{"compound": "Ir3Co3Al2", "space_group": "P-6m2", "method": "DFT (PBEsol)", "calculated electronic band gap [eV]": 0.00}
{"compound": "ordered Ga0.75Al0.25As", "space_group": "Cm", "system": "-3% equibiaxial strain in (010)", "method": "DFT-LDA", "calculated electronic band gap [eV]": 0.47, "measured": "Ga0.75Al0.25As (alloy, F-43m): band gap 1.81 eV (film, 300 K, direct, reflectivity)"}
{"compound": "ordered SrHf0.5Zr0.5O3", "space_group": "I4/m", "system": "-0.5% equibiaxial strain in (001)", "method": "HSE06@PBE", "calculated electronic band gap [eV]": 5.68}
{"compound": "Ni3S2 (nickel subsulfide)", "space_group": "R32", "method": "LDA (VWN)", "calculated electronic band gap [eV]": 0.00, "measured": "band gap 0 eV (a metal, no gap)"}